NpBr4 in I41/amd
functional: GGA-PBEsol
largest spin moment on one atom: 3.082 μB

BaSiO3 in P212121, -2.4% biaxial strain in the (100) plane
functional: CHGNet 0.3.0 (machine-learned potential)
energy relative to the unstrained cell: 6.081 meV/atom
mean in-plane stress, positive in tension: -2.436 GPa

TiCu2Al in P63/mmc
functional: PET-OMat-S (machine-learned potential)
volume: 14.1 Å³ per atom
experimental value: TiCu2Al (Fm-3m): volume = 13.66 Å³/atom (diffraction)

Ag8CuIn3 in P3m1
functional: GGA-PBEsol
density of states within about 0.4 eV of the Fermi level: 0.297 states/eV per atom

Sc2OsNi in P4/mmm
functional: BEEF-vdW
formation energy: -0.52 eV per atom

Au4AlGa3Te8 in P1
functional: M06-2X
computed smallest direct gap: 4.277 eV

PdNiK4S4 in C2/m, under biaxial strain of -3.6% in the (001) plane, other dimensions fixed
functional: HSE06
computed band gap: 2.26 eV

21R-silicon carbide, external pressure of 4 GPa
functional: r²SCAN
change in volume: -1.687 %